Simulation summary

Li3RhZn2 (P4/mmm), no spin
functional: r²SCAN
formation energy: -0.24 eV/atom

CrK₄Se₂Cl₃ (R3̄m), compare: mixture
functional: LDA against the same mixture
energy in LDA above the mixture of its competing phases: 40 meV per atom

Rh₄B₃ (Pnma)
functional: r²SCAN
net magnetic moment: 0.00 μB/atom

Cs₂C₂N (I4/mmm)
functional: HSE06
computed least direct gap: 3.76 eV

Cr₂KOF₅ (P4/mmm)
functional: r²SCAN+U
largest atomic moment: 2.22 μB
magnetisation: 0.00 T
lead of parallel spins over the best other order: -121 meV per magnetic atom

NaVO3 (C2/c)
functional: r²SCAN+rVV10
net magnetic moment: 0.00 μB/atom

LiMnRuBr6 (C2)
functional: PBEsol+DMFT at 600 K
magnetic ions' share of the states at the poorer edge of that gap: 78 %

Al₂PdYb (Cmcm), non-spin-polarized
functional: r²SCAN
density: 7.29 g/cm³
cohesive energy: 4.09 eV/atom
states at Fermi level: 0.824 per eV per atom

lautite (CuAsS) (Pnma)
functional: PBE
volume: 19.9 Å³/atom
experimental value: volume = 19.35 Å³/atom (298 K, diffraction)

LuPt3B2 (P6/mmm)
functional: PBE
net magnetic moment: 0.00 μB/atom

FeLaI₅Br (P1)
functional: r²SCAN+U+rVV10
largest atomic moment: 3.90 μB
magnetisation: 0.00 T
lead of parallel spins over the best other order: -6 meV per magnetic atom

In₂Au (Fmm2)
functional: r²SCAN
density: 9.52 g/cm³
cohesive energy: 2.91 eV/atom
states at Fermi level: 0.361 per eV per atom
experimental value: In2Au (Fm-3m): density = 10.3 g/cm³

W₂MnO₇ (R3̄)
functional: PBE
largest atomic moment: 4.09 μB
magnetisation: 0.00 T
lead of parallel spins over the best other order: -8 meV per magnetic atom

Pd₃Co (Pnma)
functional: r²SCAN
volume: 14.3 Å³/atom

Sr2CuO2Cl2 (I4/mmm)
functional: r²SCAN+rVV10
formation energy: -2.46 eV/atom

Li3VO4 (Pmn21)
functional: an optimally tuned hybrid (PBE-based)
computed excess of the least direct gap over the band gap, by the optimally tuned hybrid: 0.07 eV
tuned share of exact exchange at short range: 25.9 %
spread of the Wannier function that it's tuned on: 0.99 Å²

CuP2O6 (C2/c)
functional: r²SCAN
remark: the magnetic order is undecided
largest atomic moment: 0.75 μB
magnetisation: 0.00 T
lead of parallel spins over the best other order: 0.0 meV per magnetic atom

TaNaSe₂ (P6₃/mmc), neutral Se vacancy defect
functional: r²SCAN
energy of a vacancy of the most electronegative element: 4.05 eV
change of the net moment by a vacancy: 0.00 μB

beta-magnesium silver antimonide (P4/nmm)
functional: r²SCAN
density: 6.33 g/cm³
energy above competing phases: 46 meV/atom
cohesive energy: 2.62 eV/atom
states at Fermi level: 0.10 per eV per atom

Ga₈CoV (Pm3̄m)
functional: r²SCAN, from the elastic constants
longitudinal sound speed of a polycrystal: 5.41 km/s
shear sound speed of a polycrystal: 3.21 km/s
Debye temperature from the elastic constants: 408 K

Cu₃Ti₅As₆ (P3̄m1)
functional: r²SCAN
formation energy: -0.66 eV/atom

Li₄CsF₅ (F4̄3m)
functional: HSE06
computed least direct gap: 8.02 eV
density: 3.10 g/cm³
energy above competing phases: 175 meV/atom

Bi₃CuY₂Sm₃ (P6₃/mcm)
functional: the free ion's multiplets
free f ion's effective moment at 300 K: 1.6 μB

Hg3Ga6S11 (P1)
functional: r²SCAN
formation energy: -0.65 eV/atom